DFT results

crystal, symmetry, system, theory, remark, result, experiment
Zn₅SeTe₄, "Imm2, No. 44", "(100) slab, film thickness 6.4 Å", PBE+D3, -, electron affinity χ 3.31 eV, -
Ni, Fm-3m, -, LAK, -, total magnetic moment per atom 0.80 μ_B/atom, "saturation moment per atom = 0.616 μB (fcc, ground state, T = 0)"
AgCuBr₂, "P-4m2, No. 115", "neutral vacancy on the Br sublattice (V(Br)), 32-atom cell, μi = μi(pure element)", PBE+D3(BJ), doubtful: it includes the strain energy of another functional's geometry, formation energy 1.81 eV, -
YInO3, R32, "neutral O vacancy (site 2 of 2), 30-atom cell, from the pure elements", WC, doubtful: it includes the strain energy of another functional's geometry, formation energy 4.24 eV, -
Ga₂InScO₆, "R3, No. 146", "Zn substitutional on Ga (Zn(Ga)) (site 2 of 2), x_Zn = 12.5%", PBEsol, -, total magnetic moment per cell 1 μB; largest local spin magnetic moment μ_spin 0.113 μB, -
MoTaCN, "P3m1, No. 156", "neutral vacancy on the N sublattice (V(N)), cell size N_atoms = 36", PBE, -, "near-Fermi-level density of states (DOS, window half-width ≈ 0.4 eV) 0.387 states/eV per atom", -
willemite-II Si₃N₄, "I-43d, No. 220", "neutral vacancy on the Si sublattice (V(Si)), 28-atom cell, Si-rich growth conditions", LDA, doubtful: it includes the strain energy of another functional's geometry, formation energy 11.19 eV, -
Ga₂AlN₃, "Imm2, No. 44", "(100) slab, film thickness 6.3 Å", PBEsol, -, IP 5.83 eV, -
Nb₂MgPb₃O₉, "P-3m1, No. 164", -, PBE, -, formation energy -2.07 eV atom⁻¹, -
NbO₂, "C2/m, No. 12", "(100) slab, film thickness 12.4 Å", LDA, doubtful: it includes the strain energy of another functional's geometry, specific surface energy 1.72 J/m2, -
ZrHfO₄, "Cmmm, No. 65", -, PBEsol, -, cell parameter a 6.827 angstrom; b lattice parameter 6.842 angstrom; c 3.220 angstrom, -
ZrHf₂S₃Se₃, "P3m1, No. 156", "Cl substitutional on S (Cl(S)) (site 3 of 3), 1 out of 12", rSCAN, doubtful, total magnetic moment per cell 0.333 μB; largest local spin magnetic moment μ_spin 0.043 μB, -
FeAl, Pm-3m, "(110) surface, 10.2 Å film", PBE+rVV10L, -, "near-Fermi-level density of states (DOS, window half-width ≈ 0.2 eV) 1.018 states/eV per atom; spin polarisation near the Fermi level -55.86 %; largest local spin magnetic moment μ_spin 1.988 μB", -
Ca₂PbF₆, "P-3m1, No. 164", "(10-10) slab, film thickness 10.3 Å", PBEsol, -, IP 6.69 eV, -
ZrPtSi2, Pmn21, -, LDA, doubtful: it includes the strain energy of another functional's geometry, formation energy -0.79 eV atom⁻¹, -
TaSi3C4, P3m1, "(11-20) surface, 6.3 Å film", PBE, -, IP 4.53 eV, -
Al₄Ni₃, "C2/m, No. 12", "(110) slab, film thickness 7.2 Å", rev-vdW-DF2, doubtful: it includes the strain energy of another functional's geometry, specific surface energy 1.71 J/m2, -
InGaAsSb, R3m, "(11-20) surface, 4.3 Å film", WC, -, IP 4.99 eV, -
auricupride (Cu₃Au), -, -, SCAN, -, "near-Fermi-level density of states (DOS, window half-width ≈ 0.4 eV) 0.291 states/eV per atom", -
IrRuSi₄, "R-3m, No. 166", "(11-20) slab, film thickness 7.7 Å", PET-OMat-S (machine-learned potential), -, specific surface energy 1.27 J/m2, -
AlCr₃O₄Cl₄, "Amm2, No. 38", "sheet, 2L", rev-vdW-DF2, doubtful, IP 5.78 eV, -
Ta₃Sb, "Pm-3n, No. 223", -, PBE, -, mean atomic volume 18.6 A^3/atom, volume = 18.24 Å³/atom (diffraction)
antifluorite Mg2Ge, Fm-3m, "(111) surface, 7.3 Å film", HSE06@PBE, -, calculated bandgap energy 1.16 eV, bulk Mg2Ge (Fm-3m): band gap = 0.54 eV (polycrystal)
Sn₂TiSiO₈, "P3m1, No. 156", -, MACE-MPA-0 (machine-learned potential), doubtful: the cell and its end members may not have kept one structure, mixing energy relative to TiSi₃O₈ and TiSn₃O₈ in the P3m1 structure 8.757 meV per atom, -